Simulation summary

Q: What does SevenNet-0 (machine-learned potential) give for A15 Ta3Au?
A: The VRH shear modulus G is 40.76 GPa, the VRH-averaged elastic modulus E is 114.6 GPa, the stiffness matrix element C11 is 285.5 GPa, the stiffness matrix element C12 is 160.3 GPa, the stiffness matrix element C44 is 30.38 GPa and the Poisson's ratio (Hill) is 0.406.

Task: estimate the PET-OMat-S+D3(BJ) (machine-learned potential) result for Re on the Mo site (ReMo) in ordered W0.5Mo0.5S1.5Se0.5 [P3m1] (1 in 4).
Answer: substitution energy 1.30 eV

Task: estimate the SevenNet-l3i5 (machine-learned potential) result for ordered In0.5Ga0.5AlO3 [Cm].
Answer: formation enthalpy -2.31 eV atom⁻¹

Task: estimate the DFT (PBE) result for WC-type tungsten mononitride.
Answer: near-Fermi-level density of states (DOS, window half-width ≈ 0.2 eV) 0.497 states/eV per atom and mean Fermi velocity ⟨vF⟩ 7.220 10⁵ m/s

Task: estimate the DFT (LDA) result for Ca1 I6 Mg2 [C2/m] (remark: doubtful: it includes the strain energy of another functional's geometry).
Answer: formation enthalpy -1.62 eV atom⁻¹

Q: What does DFT (PBE) give for a neutral Ti monovacancy (VTi) in TiN (titanium(III) nitride) (32-atom cell) (remark: doubtful: the k-mesh, or the interpolation on it, may be too coarse)?
A: The near-Fermi-level density of states (DOS, window half-width ≈ 0.4 eV) is 0.399 states/eV per atom.

Q: What does HSE06@PBE give for a sheet of CdP2SnS6 [R-3] (3 layers)?
A: The calculated Eg^dir is 2.335 eV.

Task: estimate the DFT (r2SCAN) result for AlBSb2 [R3m].
Answer: unit-cell edge length a 4.032 Å and c lattice constant 20.31 Å

Task: estimate the SevenNet-0 (machine-learned potential) result for Sn2GeSeTe2 [P21/m].
Answer: formation enthalpy -0.28 eV atom⁻¹

Task: estimate the MS2 result for an ultrathin sheet of S4 Ta1 W1 [Cm] (1 layer).
Answer: electron affinity 5.76 eV

Q: What does PBE+D3(BJ) give for Cd2Hg2SeTe3 [R3m]?
A: The calculated band gap is 0.00 eV.

Task: estimate the DFT (PBE) result for the (100) face of LiFeAs (lithium iron arsenide) [P4/nmm] (3.8 Å film).
Answer: mean nearest-neighbour distance 2.430 Å, separation of the film's two opposite outermost atomic planes 2.214 Å and minimum interatomic distance 2.361 Å

Task: estimate the DFT (PBEsol) result for the (100) face of Ba1 Cs1 I3 [Pnma] (9.1 Å film).
Answer: calculated band gap 3.72 eV

Q: What does DFT (PBE) give for the (110) face of C3 Hf1 Nb1 Ta1 [I4mm] (4.5 Å film)?
A: The workfunction is 3.21 eV.

Task: estimate the PET-MAD-S 1.6+D3(BJ) (machine-learned potential) result for the (001) face of cubic scandium(III) nitride (6.8 Å film).
Answer: surface formation energy 1.82 J/m2

Task: estimate the DFT (PBE) result for the (100) face of Au1 O2 Rb1 [Cmcm] (11.8 Å film) (remark: doubtful: it includes the strain energy of another functional's geometry).
Answer: surface formation energy 0.21 J/m2

Q: What does PET-MAD-S 1.6+D3(BJ) (machine-learned potential) give for InGaPAs [Pmm2]?
A: The VRH shear modulus G is 35.88 GPa, the VRH-averaged elastic modulus E is 91.31 GPa, the Poisson's ratio (Hill) is 0.272, the vL (polycrystal) is 4.761 km/s, the shear sound speed (polycrystalline) is 2.663 km/s and the Debye temperature from elastic constants is 306.7 K.

Task: estimate the DFT (PBEsol) result for P on the Se site (PSe) in In1 Na1 Se2 [R-3m] (1 in 14).
Answer: total spin moment per cell 0.995 μB and maximum local spin moment 0.105 μB

Q: What does PET-MAD-S 1.6+D3(BJ) (machine-learned potential) give for C1 Pb1 S1 Si1 [R3m]?
A: The softest optical mode frequency at q = 0 (negative if unstable) is 86.71 cm^-1.

Q: What does DFT (r2SCAN) give for the (11-20) face of Pb2 Se3 Sn1 [P-3m1] (4.3 Å film)?
A: The surface formation energy is 0.19 J/m2.

Task: estimate the DFT (LDA) result for the (0001) face of β-trigermanium tetranitride [P63/m] (7.7 Å film).
Answer: electron affinity 5.37 eV

Task: estimate the PBE+D3(BJ) result for neutral F at an interstitial site (F_i) in CdI2-type platinum(IV) selenide (27-atom cell, Se-rich).
Answer: defect formation enthalpy ΔHf 0.05 eV

Task: estimate the DFT (PBEsol) result for the (11-20) face of Al1 As3 Ga2 [P3m1] (6.0 Å film).
Answer: ionization energy 5.15 eV

Q: What does optB86b-vdW give for the (010) face of ordered Ga1.5Al0.5S3 [Cm] (7.3 Å film) (remark: doubtful: the cells may differ in a second way, such as a distortion that only some of them made, so their differences needn't come from the stated change)?
A: The ionization energy is 5.65 eV.

Q: What does DFT (PBEsol) give for the (11-20) face of ordered FeSe0.5Te0.5 [P-6m2] (7.8 Å film)?
A: The net magnetic moment μ is 0.75 μB/atom.

Task: estimate the PBE+D3(BJ) result for S6 Sn1 W2 [P3m1].
Answer: unit-cell edge length a 3.293 Å and c lattice constant 18.00 Å

Q: What does DFT (PBE) give for InGaZnO4 (indium gallium zinc oxide) [R3m] (under +0.8% of biaxial strain in the (0001) plane (on the ordered crystal's own axes))?
A: The unit-cell edge length a is 3.383 Å and the c lattice constant is 25.91 Å.

Q: What does SevenNet-l3i5 (machine-learned potential) give for ordered Ba0.5Sr0.5ZrO3 [Cmmm]?
A: The formation enthalpy is -3.22 eV atom⁻¹.

Q: What does PBE+D3(BJ) give for an ultrathin sheet of Mo1 Re1 S4 [Cm] (3 layers)?
A: The calculated band gap is 0.00 eV.

Experimentally, bulk AlSb (F-43m) has a smallest direct gap of 2.22 eV.
Q: What does HSE06@PBE give for the (11-20) face of wurtzite aluminium antimonide (8.7 Å film)?
A: The calculated Eg^dir is 1.820 eV.

Q: What does DFT (PBE) give for a neutral La monovacancy (VLa) in LaYO3 (lanthanum yttriate) [P3m1] (30-atom cell, from the pure elements) (remark: doubtful: it includes the strain energy of another functional's geometry)?
A: The defect formation enthalpy ΔHf is 12.22 eV.

Task: estimate the DFT (PBEsol) result for the (001) face of ordered TiGe0.5Si1.5 [P2/c] (8.6 Å film).
Answer: surface formation energy 2.00 J/m2